Computed values

Boltzmann equation in the hybrid HSE06 predicts that PtSiS (space group #198) (temperature: 300) has a mean lattice thermal conductivity at 300 K by the Boltzmann equation in HSE06 of 47.23 W/(m K), a lattice thermal conductivity in its worst direction at 300 K by the Boltzmann equation in HSE06 of 47.23 W/(m K), a ratio of the best direction's lattice thermal conductivity to the worst's at 300 K by the Boltzmann equation in HSE06 of 1.00, a mean width of the phonons, as a share of their frequency, at 300 K by the Boltzmann equation in HSE06 of 0.20 % and a share of the lattice thermal conductivity that is tunnelling between modes at 300 K by the Boltzmann equation in HSE06 of 0.00 %.
Boltzmann equation in the hybrid HSE06 gives delafossite CuRhO2 (space group R-3m) (temperature: 300) a mean lattice thermal conductivity at 300 K by the Boltzmann equation in HSE06 of 111.97 W/(m K), a lattice thermal conductivity in its worst direction at 300 K by the Boltzmann equation in HSE06 of 101.16 W/(m K), a ratio of the best direction's lattice thermal conductivity to the worst's at 300 K by the Boltzmann equation in HSE06 of 1.16, a mean width of the phonons, as a share of their frequency, at 300 K by the Boltzmann equation in HSE06 of 0.32 % and a share of the lattice thermal conductivity that is tunnelling between modes at 300 K by the Boltzmann equation in HSE06 of 0.07 %.
Boltzmann equation in the hybrid HSE06 predicts that Al₄Ge₃O₁₂ (space group #12) (temperature: 300) has a mean lattice thermal conductivity at 300 K by the Boltzmann equation in HSE06 of 23.49 W/(m K), a lattice thermal conductivity in its worst direction at 300 K by the Boltzmann equation in HSE06 of 14.53 W/(m K), a ratio of the best direction's lattice thermal conductivity to the worst's at 300 K by the Boltzmann equation in HSE06 of 2.59, a mean width of the phonons, as a share of their frequency, at 300 K by the Boltzmann equation in HSE06 of 0.85 % and a share of the lattice thermal conductivity that is tunnelling between modes at 300 K by the Boltzmann equation in HSE06 of 2.38 %.
Boltzmann equation in the hybrid HSE06 gives stannite CuZn₂GaSe₄ (space group #121) (temperature: 300) a mean lattice thermal conductivity at 300 K by the Boltzmann equation in HSE06 of 8.48 W/(m K), a lattice thermal conductivity in its worst direction at 300 K by the Boltzmann equation in HSE06 of 8.10 W/(m K), a ratio of the best direction's lattice thermal conductivity to the worst's at 300 K by the Boltzmann equation in HSE06 of 1.14 and a mean width of the phonons, as a share of their frequency, at 300 K by the Boltzmann equation in HSE06 of 1.43 %.
Boltzmann equation in the hybrid HSE06 predicts that VO₂(M1) (space group #14) (temperature: 300) (remark: without scattering by spins) has a mean lattice thermal conductivity at 300 K by the Boltzmann equation in HSE06 of 6.13 W/(m K), a lattice thermal conductivity in its worst direction at 300 K by the Boltzmann equation in HSE06 of 5.64 W/(m K) and a ratio of the best direction's lattice thermal conductivity to the worst's at 300 K by the Boltzmann equation in HSE06 of 1.24. As measured, it has a thermal conductivity of 3.5 W/(m K) (polycrystal, 99% dense, 295 K, laser flash).
Boltzmann equation in the hybrid HSE06 gives NiGeO₃ (space group #15) (temperature: 300) (remark: without scattering by spins) a mean lattice thermal conductivity at 300 K by the Boltzmann equation in HSE06 of 11.20 W/(m K), a lattice thermal conductivity in its worst direction at 300 K by the Boltzmann equation in HSE06 of 8.26 W/(m K) and a ratio of the best direction's lattice thermal conductivity to the worst's at 300 K by the Boltzmann equation in HSE06 of 1.95.
Boltzmann equation in the hybrid HSE06 predicts that Cu4GeO4 (space group I41/a) (temperature: 300) (remark: relaxed again to a c axis 28% longer than its try's) has a mean lattice thermal conductivity at 300 K by the Boltzmann equation in HSE06 of 4.07 W/(m K), a lattice thermal conductivity in its worst direction at 300 K by the Boltzmann equation in HSE06 of 0.98 W/(m K), a ratio of the best direction's lattice thermal conductivity to the worst's at 300 K by the Boltzmann equation in HSE06 of 5.73, a mean width of the phonons, as a share of their frequency, in HSE06 at 300 K of 1.5 % and a share of the lattice thermal conductivity that is tunnelling between modes in HSE06 at 300 K of 5.00 %.
Boltzmann equation in the hybrid HSE06 gives Zr2Ta2O9 (space group P2/m) (temperature: 300, grain: 20) a mean lattice thermal conductivity at 300 K by the Boltzmann equation in HSE06 of 8.92 W/(m K), a lattice thermal conductivity in its worst direction at 300 K by the Boltzmann equation in HSE06 of 3.18 W/(m K), a ratio of the best direction's lattice thermal conductivity to the worst's at 300 K by the Boltzmann equation in HSE06 of 4.03, a mean width of the phonons, as a share of their frequency, at 300 K by the Boltzmann equation in HSE06 of 2.30 %, a share of the lattice thermal conductivity that is tunnelling between modes at 300 K by the Boltzmann equation in HSE06 of 5.00 % and a mean lattice thermal conductivity in HSE06 at 300 K in grains of 20 nm of 5.1 W/(m K).
Boltzmann equation in the hybrid HSE06 gives 3C-AlN (temperature: 300) a mean lattice thermal conductivity at 300 K by the Boltzmann equation in HSE06 of 313.58 W/(m K), a lattice thermal conductivity in its worst direction at 300 K by the Boltzmann equation in HSE06 of 313.58 W/(m K), a ratio of the best direction's lattice thermal conductivity to the worst's at 300 K by the Boltzmann equation in HSE06 of 1.00, a mean width of the phonons, as a share of their frequency, at 300 K by the Boltzmann equation in HSE06 of 0.18 % and a share of the lattice thermal conductivity that is tunnelling between modes at 300 K by the Boltzmann equation in HSE06 of 0.57 %. In experiments on AlN (hexagonal, P63mc), the thermal conductivity is 285 W/(m K).
Boltzmann equation in the hybrid HSE06 predicts that spinel ZnGa₂O₄ (space group #227) (temperature: 300) has a mean lattice thermal conductivity at 300 K by the Boltzmann equation in HSE06 of 23.40 W/(m K), a lattice thermal conductivity in HSE06 at 300 K in the worst direction of 23.4 W/(m K), a ratio of the best direction's lattice thermal conductivity to the worst's at 300 K by the Boltzmann equation in HSE06 of 1.00, a mean width of the phonons, as a share of their frequency, at 300 K by the Boltzmann equation in HSE06 of 1.59 % and a share of the lattice thermal conductivity that is tunnelling between modes at 300 K by the Boltzmann equation in HSE06 of 3.16 %. Experiment gives it a thermal conductivity of 22.1 W/(m K) (spinel, single crystal, 298 K).
Boltzmann equation in the hybrid HSE06 gives K₂NaTlZn₆O₈ (space group #4) (temperature: 300) a mean lattice thermal conductivity at 300 K by the Boltzmann equation in HSE06 of 1.08 W/(m K), a lattice thermal conductivity in its worst direction at 300 K by the Boltzmann equation in HSE06 of 0.83 W/(m K), a ratio of the best direction's lattice thermal conductivity to the worst's at 300 K by the Boltzmann equation in HSE06 of 1.66, a mean width of the phonons, as a share of their frequency, at 300 K by the Boltzmann equation in HSE06 of 4.39 % and a share of the lattice thermal conductivity that is tunnelling between modes at 300 K by the Boltzmann equation in HSE06 of 44.55 %.
Boltzmann equation in the hybrid HSE06 predicts that Ba₇PbMn₆O₂₀ (space group #8) (temperature: 300) (remark: without scattering by spins) has a mean lattice thermal conductivity at 300 K by the Boltzmann equation in HSE06 of 1.42 W/(m K), a lattice thermal conductivity in its worst direction at 300 K by the Boltzmann equation in HSE06 of 0.81 W/(m K) and a ratio of the best direction's lattice thermal conductivity to the worst's at 300 K by the Boltzmann equation in HSE06 of 2.45.
Boltzmann equation in the hybrid HSE06+D3 gives ordered W₀.₂₅Mo₀.₇₅S₂ (space group #194) (temperature: 300) a mean lattice thermal conductivity at 300 K by the Boltzmann equation in HSE06 of 50.83 W/(m K), a lattice thermal conductivity in its worst direction at 300 K by the Boltzmann equation in HSE06 of 7.13 W/(m K), a ratio of the best direction's lattice thermal conductivity to the worst's at 300 K by the Boltzmann equation in HSE06 of 10.19, a mean width of the phonons, as a share of their frequency, at 300 K by the Boltzmann equation in HSE06 of 0.16 % and a share of the lattice thermal conductivity that is tunnelling between modes at 300 K by the Boltzmann equation in HSE06 of 0.40 %.
Boltzmann equation in the hybrid HSE06 predicts that Cs₂ZrBi₂ (space group #72) (temperature: 300) has a mean lattice thermal conductivity at 300 K by the Boltzmann equation in HSE06 of 0.53 W/(m K), a lattice thermal conductivity in its worst direction at 300 K by the Boltzmann equation in HSE06 of 0.22 W/(m K), a ratio of the best direction's lattice thermal conductivity to the worst's at 300 K by the Boltzmann equation in HSE06 of 4.98, a mean width of the phonons, as a share of their frequency, at 300 K by the Boltzmann equation in HSE06 of 4.18 % and a share of the lattice thermal conductivity that is tunnelling between modes at 300 K by the Boltzmann equation in HSE06 of 10.28 %.
Boltzmann equation in the hybrid HSE06 gives Cs₃Cu₅O₄ (space group #12) (temperature: 300) a mean lattice thermal conductivity at 300 K by the Boltzmann equation in HSE06 of 0.41 W/(m K), a lattice thermal conductivity in its worst direction at 300 K by the Boltzmann equation in HSE06 of 0.24 W/(m K), a ratio of the best direction's lattice thermal conductivity to the worst's at 300 K by the Boltzmann equation in HSE06 of 2.50, a mean width of the phonons, as a share of their frequency, at 300 K by the Boltzmann equation in HSE06 of 6.92 % and a share of the lattice thermal conductivity that is tunnelling between modes at 300 K by the Boltzmann equation in HSE06 of 34.92 %.
Boltzmann equation in the hybrid HSE06 predicts that YScSi2O4N2 (space group C2/c) (temperature: 300) has a mean lattice thermal conductivity at 300 K by the Boltzmann equation in HSE06 of 9.75 W/(m K), a lattice thermal conductivity in its worst direction at 300 K by the Boltzmann equation in HSE06 of 7.68 W/(m K), a ratio of the best direction's lattice thermal conductivity to the worst's at 300 K by the Boltzmann equation in HSE06 of 1.66, a mean width of the phonons, as a share of their frequency, at 300 K by the Boltzmann equation in HSE06 of 1.17 % and a share of the lattice thermal conductivity that is tunnelling between modes at 300 K by the Boltzmann equation in HSE06 of 4.95 %.
Boltzmann equation in the hybrid HSE06 predicts that MoO(SO₄) (space group #85) (temperature: 300) has a mean lattice thermal conductivity at 300 K by the Boltzmann equation in HSE06 of 5.71 W/(m K), a lattice thermal conductivity in HSE06 at 300 K in the worst direction of 3.27 W/(m K), a ratio of the lattice thermal conductivity in HSE06 at 300 K in the best direction to that in the worst of 2.1, a mean width of the phonons, as a share of their frequency, in HSE06 at 300 K of 2.0 % and a share of the lattice thermal conductivity that is tunnelling between modes at 300 K by the Boltzmann equation in HSE06 of 4.27 %.
Boltzmann equation in the hybrid HSE06 predicts that α-CuMoO₄ (temperature: 300) (remark: without scattering by spins) has a mean lattice thermal conductivity at 300 K by the Boltzmann equation in HSE06 of 1.13 W/(m K), a lattice thermal conductivity in its worst direction at 300 K by the Boltzmann equation in HSE06 of 0.68 W/(m K) and a ratio of the best direction's lattice thermal conductivity to the worst's at 300 K by the Boltzmann equation in HSE06 of 2.41.
Boltzmann equation in the hybrid HSE06 gives Al2Zr2GeO6(BO3)2 (space group C2) (temperature: 300) a mean lattice thermal conductivity at 300 K by the Boltzmann equation in HSE06 of 8.96 W/(m K), a lattice thermal conductivity in HSE06 at 300 K in the worst direction of 8.20 W/(m K), a ratio of the best direction's lattice thermal conductivity to the worst's at 300 K by the Boltzmann equation in HSE06 of 1.19, a mean width of the phonons, as a share of their frequency, at 300 K by the Boltzmann equation in HSE06 of 1.25 % and a share of the lattice thermal conductivity that is tunnelling between modes at 300 K by the Boltzmann equation in HSE06 of 5.30 %.
Boltzmann equation in the hybrid HSE06 gives wurtzite BeTe (space group #186) (temperature: 300) a mean lattice thermal conductivity at 300 K by the Boltzmann equation in HSE06 of 67.93 W/(m K), a lattice thermal conductivity in its worst direction at 300 K by the Boltzmann equation in HSE06 of 65.16 W/(m K), a ratio of the best direction's lattice thermal conductivity to the worst's at 300 K by the Boltzmann equation in HSE06 of 1.06, a mean width of the phonons, as a share of their frequency, at 300 K by the Boltzmann equation in HSE06 of 0.19 % and a share of the lattice thermal conductivity that is tunnelling between modes at 300 K by the Boltzmann equation in HSE06 of 0.03 %.
Boltzmann equation in the hybrid HSE06 gives LiCu₂TaS₄ (space group #111) (temperature: 300) a mean lattice thermal conductivity at 300 K by the Boltzmann equation in HSE06 of 4.29 W/(m K), a lattice thermal conductivity in its worst direction at 300 K by the Boltzmann equation in HSE06 of 1.93 W/(m K), a ratio of the best direction's lattice thermal conductivity to the worst's at 300 K by the Boltzmann equation in HSE06 of 2.83, a mean width of the phonons, as a share of their frequency, at 300 K by the Boltzmann equation in HSE06 of 4.08 % and a share of the lattice thermal conductivity that is tunnelling between modes at 300 K by the Boltzmann equation in HSE06 of 2.74 %.
Boltzmann equation in the hybrid HSE06 predicts that CaCoN (space group P42/mmc) (temperature: 300) (remark: without scattering by spins, k-mesh untested) has a mean lattice thermal conductivity at 300 K by the Boltzmann equation in HSE06 of 19.79 W/(m K), a lattice thermal conductivity in its worst direction at 300 K by the Boltzmann equation in HSE06 of 7.54 W/(m K) and a ratio of the best direction's lattice thermal conductivity to the worst's at 300 K by the Boltzmann equation in HSE06 of 3.44.
Boltzmann equation in the hybrid HSE06 gives CsGaSnTe₄ (space group #85) (temperature: 300) (remark: relaxed again into space group P4/nbm, with a volume 13% larger than its try's) a mean lattice thermal conductivity at 300 K by the Boltzmann equation in HSE06 of 0.67 W/(m K), a lattice thermal conductivity in its worst direction at 300 K by the Boltzmann equation in HSE06 of 0.21 W/(m K), a ratio of the best direction's lattice thermal conductivity to the worst's at 300 K by the Boltzmann equation in HSE06 of 7.37, a mean width of the phonons, as a share of their frequency, at 300 K by the Boltzmann equation in HSE06 of 5.37 % and a share of the lattice thermal conductivity that is tunnelling between modes at 300 K by the Boltzmann equation in HSE06 of 12.45 %.
Boltzmann equation in the hybrid HSE06 predicts that ordered Mg₀.₅Zn₀.₅S (space group #122) (temperature: 300) has a mean lattice thermal conductivity at 300 K by the Boltzmann equation in HSE06 of 14.73 W/(m K), a lattice thermal conductivity in HSE06 at 300 K in the worst direction of 14.3 W/(m K), a ratio of the best direction's lattice thermal conductivity to the worst's at 300 K by the Boltzmann equation in HSE06 of 1.08, a mean width of the phonons, as a share of their frequency, at 300 K by the Boltzmann equation in HSE06 of 0.98 % and a share of the lattice thermal conductivity that is tunnelling between modes at 300 K by the Boltzmann equation in HSE06 of 1.35 %.